rev-vdW-DF2 predicts that C15 TaV$_2$ has a volume per atom of 15 Å3/atom. When TaV2 (Fd-3m) is measured, the volume is 15.29 Å³/atom (diffraction).
r2SCAN+rVV10, corrected for spin-orbit coupling gives delta-tantalum nitride a ΔH$_f$ of -1.0 eV per atom. As measured, TaN (hexagonal) has a formation enthalpy of -251 kJ/mol, or -1.3 eV/atom (298 K).